Measurements on Ce3Al (P63/mmc) find a = 7, c = 5.42 Å (polycrystal, X-ray diffraction). According to vdW-DF-cx, α-Ce3Al has an a-axis lattice constant of 6.621 Å and a unit-cell parameter c of 5.135 Å.
As measured, ZnCO3 (R-3c) has a = 4.66, c = 15.02 Å (smithsonite). At the PBE0 level, calcite-type ZnCO3 shows an a-axis lattice constant of 4.656 Å and a unit-cell parameter c of 15.099 Å.
When MnPS3 (C2/m) is measured, a = 6.077, b = 10.55, c = 6.805 Å (monoclinic layered, powder XRD, on the paper's own axes). According to LDA, monoclinic MnPS3 (space group C2/m) has an a-axis lattice constant of 6.284 Å, a b-axis length of 9.317 Å, a unit-cell parameter c of 6.073 Å and a lattice angle β of 110.77 degrees.
At the HSEsol level, monoclinic Al2Mo3O12 shows an a-axis lattice constant of 15.417 Å, a b-axis length of 9.082 Å, a unit-cell parameter c of 15.417 Å and a lattice angle β of 108.63 degrees.
In experiments on CdCr2S4 (Fd-3m), a = 10.21 Å (spinel). At the revPBE+D3 level, spinel CdCr2S4 (space group Fd-3m) (remark: D3 may have made this false) shows an a-axis lattice constant of 10.144 Å.
In experiments on LiLuF4 (I41/a), a = 5.123, c = 10.52 Å (single crystal). At the r2SCAN+D4 level, scheelite LiLuF4 shows an a-axis lattice constant of 5.098 Å and a unit-cell parameter c of 10.497 Å.
When ZnCr2S4 (Fd-3m) is measured, a = 9.94 Å (H1_1 (spinel type), diffraction). At the BEEF-vdW level, kalininite (ZnCr2S4) shows an a-axis lattice constant of 10.098 Å.
Experimentally, Gd2CuO4 (I4/mmm) has a = 3.892, c = 11.878 Å (diffraction). At the LDA level, tetragonal Gd2CuO4 (space group I4/mmm) shows an a-axis lattice constant of 3.811 Å and a unit-cell parameter c of 11.655 Å.